According to r²SCAN, strontium disulfide (SrS₂) in C2/c, monoclinic has an a-axis lattice constant of 9.083 Å, a cell parameter along the b axis of 4.561 Å and a c-axis lattice parameter of 8.476 Å.

At the HSE level, CoAgCs₂Cl₆ in P-3m1, trigonal shows an a-axis lattice constant of 7.272 Å, a c-axis lattice parameter of 6.699 Å, a density of 3.493 g/cm^3, a nearest-neighbor distance averaged over all atoms of 2.583 Å and a mean nearest-neighbour distance of Cl of 2.273 Å.

According to r²SCAN, AuLaN in P4/nmm, tetragonal has an a-axis lattice constant of 3.672 Å and a c-axis lattice parameter of 8.164 Å.

According to r²SCAN, lithium bromide (LiBr) in F-43m, cubic has an a-axis lattice constant of 5.847 Å.

At the r²SCAN level, Na substituting for Ca in CsCaHF2 in P4/mmm (1 in 6) shows an a-axis lattice constant of 4.515 Å, a c-axis lattice parameter of 4.558 Å, a mean dopant-site bond length (CN = 6) of 2.334 Å and a relative change in mean atomic volume of -0.419 %.

According to GGA-PBEsol, Pb₅S₂Se₃ in C2/m, monoclinic has an a-axis lattice constant of 7.366 Å, a cell parameter along the b axis of 4.261 Å and a c-axis lattice parameter of 17.57 Å.

According to GGA-PBEsol, rhombohedral CdUO₄ has an a-axis lattice constant of 3.810 Å and a c-axis lattice parameter of 17.77 Å. As measured, it has a = 3.864, c = 17.46 Å (α, powder diffraction).

At the r²SCAN level, Cu₃Ag₂Pt in Cm, monoclinic shows an a-axis lattice constant of 4.726 Å, a cell parameter along the b axis of 2.728 Å and a c-axis lattice parameter of 13.30 Å.

According to r²SCAN, Sb substituting for Te (next to 3 Pb and 3 Sn) in Pb3SnTe4 in R-3m (1 in 16) (remark: doubtful: the cells may differ in a second way, such as a distortion that only some of them made, so their differences needn't come from the stated change) has an a-axis lattice constant of 4.559 Å, a c-axis lattice parameter of 45.38 Å and a relative change in mean atomic volume of -0.708 %.

At the r²SCAN level, a Pb_Al center (site 1 of 2) in Zr₂Al₄C₅ in C2/m, monoclinic (1 out of 12) shows an a-axis lattice constant of 5.830 Å, a cell parameter along the b axis of 3.366 Å, a c-axis lattice parameter of 14.00 Å, a mean dopant-site bond length (CN = 4) of 2.231 Å and a relative change in mean atomic volume of 2.924 %.

According to r²SCAN, Al12Si in Im-3 has an a-axis lattice constant of 7.546 Å, a density of 2.719 g/cm^3, a nearest-neighbor distance averaged over all atoms of 2.727 Å and a smallest interatomic separation of 2.727 Å.

At the GGA-PBEsol level, Pt substituting for Co (site 5 of 5) in Ru4Rh3Co5 in P3m1 (20% Pt) shows an a-axis lattice constant of 2.654 Å, a c-axis lattice parameter of 24.94 Å, a mean dopant-site bond length (CN = 12) of 2.707 Å and a relative change in mean atomic volume of 3.362 %.

At the GGA-PBEsol level, Ag substituting for Pd (next to 12 Pd) in MnPd7 in Fm-3m (1 in 28) (remark: not the ground state) shows an a-axis lattice constant of 7.752 Å, a mean dopant-site bond length (CN = 12) of 2.757 Å and a relative change in mean atomic volume of 0.402 %.

At the r²SCAN level, tetragonal TlInTe2 in I4/mcm shows an a-axis lattice constant of 8.658 Å and a c-axis lattice parameter of 7.281 Å. Experimentally, it has a = 8.494 Å.

At the r²SCAN level, a Ba_Cs center in cesium strontium fluoride (CsSrF₃) in R-3c, rhombohedral (1 out of 6) shows an a-axis lattice constant of 6.748 Å, a c-axis lattice parameter of 16.29 Å, a mean dopant-site bond length (CN = 3) of 2.723 Å and a relative change in mean atomic volume of -0.122 %.

According to r²SCAN, Sc5As3 in P63/mcm has an a-axis lattice constant of 7.931 Å and a c-axis lattice parameter of 5.687 Å.